Calculated properties

| compound | space group | case | experiment | functional | remark | result |
|---|---|---|---|---|---|---|
| Zr₆Ru₅Ir | Immm, No. 71 | 193Ir Mössbauer spectrum | - | r²SCAN | - | quadrupole splitting (QS) at the Ir site 0.26 mm/s; zz component of the Ir electric-field-gradient tensor in its principal axis system 1.66 ×10²¹ V/m²; iridium electric field gradient (EFG) asymmetry parameter 0.20 |
| LaCuOS | P4/nmm, No. 129 | neutral La vacancy defect, in the lanthanum-rich limit | - | r²SCAN | ends as another defect, in which one Cu atom has left its own site and ends 1.1 Å from the empty one | formation energy E_f 7.80 eV |
| Ba₅Nb₂O₁₀ | Cmc2₁, No. 36 | holes | - | HSE06+SOC | The holes are so heavy that they may hop rather than move in bands, which the calculation assumes | Seebeck coefficient at 600 K and a carrier concentration of 1e+18 cm⁻³ 849 μV/K; Seebeck coefficient at 600 K and a carrier concentration of 1e+19 cm⁻³ 650 μV/K; Seebeck coefficient at 600 K and a carrier concentration of 1e+20 cm⁻³ 452 μV/K; Seebeck coefficient at 600 K and a carrier concentration of 1e+21 cm⁻³ 256 μV/K |
| Sc2Pd9Au | P4/mmm | - | - | r²SCAN | - | absolute value of the nuclear quadrupole coupling constant of gold 21.1 MHz; highest-frequency Au NQR line 10.5 MHz |
| Ca₃P₂ | C2/m, No. 12 | - | - | r2SCAN+SOC | - | intrinsic S(900 K) along the σ_max axis -874 μV/K; Seebeck coefficient α without doping (second most conductive axis, T = 900 K) 131 μV/K; S (undoped, third-best conducting axis, 900 K) -547 μV/K |
| FrAtBr₂ | R3̄m, No. 166 | - | - | r2SCAN+rVV10 shifted to the HSE06 gap | - | constringence 13 |
| ordered Ga₀.₂₅Al₀.₇₅Sb | P4̄3m, No. 215 | Sb vacancy defect | - | DD-RSH-CAM | - | ε(1-/1+) − E_v 0.54 eV; E_c − ε(1-/1+) 0.69 eV |
| TeSe₂ | R3̄m, No. 166 | electrons | - | HSE06+SOC | - | maximum PF/τ at 300 K 3.4 ×10¹⁰ W/(m K² s); maximum PF/τ at 600 K 15 ×10¹⁰ W/(m K² s) |
| PbCu₂O₂ | C2/c, No. 15 | based on the r2SCAN crystal structure | band gap 1.7 eV (powder, optical measurement) | G0W0 and the Wannier-Mott model, for the lowest exciton, which may be dark or indirect | estimated for the indirect exciton, with the direct one at 1.55 eV, and with the binding by the Wannier–Mott model | theoretical optical gap 1.46 eV |
| TiNi6Cu | P4/mmm | - | - | r2SCAN+SOC | - | magnetic anisotropy energy density 0.099 MJ/m³; magnetic anisotropy energy (MAE) 0.0091 meV per magnetic atom; anisotropy field B_a 0.98 T; magnetic hardness parameter 1.38 |
| Co2CrGe | P4/mmm | - | - | r2SCAN+SOC | - | Co orbital magnetic moment (spin quantization axis along c) 0.019 μB |
| SrZnOTe | P63mc | - | - | r²SCAN | - | h⁺ polaron eff. mass 0.99 m_0 |